Simulation summary

* Hg3AsS4Cl (space group P6_3mc), temperature: 300, bands: hse06, carriers: electrons, doping: 19: derived from HSE06 and from r2SCAN's bands fitted to HSE06's (with spin-orbit coupling) computed band gap with SOC 2.21 eV [measured: band gap = 2.41 eV (optical absorption)]